First-principles data

At the r²SCANh level, BaNiF4 in Cmc21 shows an a of 4.154 Å, a unit cell dimension b of 14.420 Å and a lattice constant c of 5.783 Å. As measured, it has a = 4.14 Å (on the paper's own axes). At the B3LYP level, CuSiO3·H2O dioptase shows an a of 14.742 Å and a lattice constant c of 7.827 Å. Experiment gives it a = 14.61, c = 7.8 Å (dioptase (phenacite type)). At the DFT-PBE level, chalcopyrite cadmium silicon phosphide shows an a of 5.725 Å and a lattice constant c of 10.578 Å. Experiment gives it a = 5.678, c = 10.431 Å (chalcopyrite, 298 K). At the DFT (r2SCAN) level, CdCs2Ge3S8 in P212121 shows an a of 7.492 Å, a unit cell dimension b of 13.005 Å and a lattice constant c of 17.212 Å. In the lab, CdCs2Ge3S8 (P212121) shows a = 7.419, b = 12.51, c = 17.084 Å (293 K, diffraction, on the paper's own axes). According to revPBE+D3, Bi2Mo2O9 in P21/c (remark: D3 may have made this false) has an a of 11.910 Å, a unit cell dimension b of 10.850 Å, a lattice constant c of 16.875 Å and a β of 134.73 °. At the BEEF-vdW level, PbSiO3 in P2/c shows an a of 11.422 Å, a unit cell dimension b of 7.196 Å, a lattice constant c of 13.292 Å and a β of 119.51 °. In experiments on PbSiO3 (P2/c), a = 11.195, b = 7.037 Å (single crystal, single-crystal X-ray diffraction, on the paper's own axes). At the DFT-PBEsol level, B1 magnesium oxide shows an a of 4.214 Å. When it is measured, a = 4.203 Å (face-centred cubic). At the r²SCAN+rVV10 level, yttrium hexaboride (YB6) in Pm-3m shows an a of 4.085 Å. Measurements on it find a = 4.103 Å (CaB6 type). At the optB88-vdW level, Tl6SI4 in P4/mnc shows an a of 9.261 Å and a lattice constant c of 9.711 Å. As measured, it has a = 9.176, c = 9.588 Å (293 K, diffraction). According to rVV10, Ba6Al4B14O33 in P-1 has an a of 7.073 Å, a unit cell dimension b of 13.953 Å, a lattice constant c of 14.838 Å, an angle between the b and c axes of 86.38 °, a β of 89.08 ° and a γ of 83.34 °. According to optB86b-vdW, InBr3 in C2/m has an a of 6.755 Å, a unit cell dimension b of 11.694 Å, a lattice constant c of 6.696 Å and a β of 109.17 °. In experiments on it, a = 6.646, b = 11.641, c = 6.633 Å (diffraction, on the paper's own axes). According to PBE0, tetragonal platinum(II) sulfide has an a of 3.508 Å and a lattice constant c of 6.059 Å. In experiments on PtS (P42/mmc), a = 3.47, c = 6.11 Å (X-ray powder diffraction).